monoclinic gadolinium oxide [C2/m] by r2SCAN (remark: without LO-TO splitting) → ω_max(Γ) 602 1/cm [observed: Gd2O3 (Ia-3): highest zone-centre phonon 569 cm⁻¹ (powder, Raman)]
tetragonal Bi3TeY2 [P4mm] by r2SCAN → magnetic moment 0.00 μ_B/atom
triclinic thallium antimony sulfide [P-1] by HSE06 → theoretical minimum vertical gap between the valence and conduction bands 1.97 eV, theoretical band gap with SOC 1.79 eV
trigonal ordered Mg0.2Zn0.8Se [P3m1], (11-20) surface by r2SCAN → ionisation energy 6.04 eV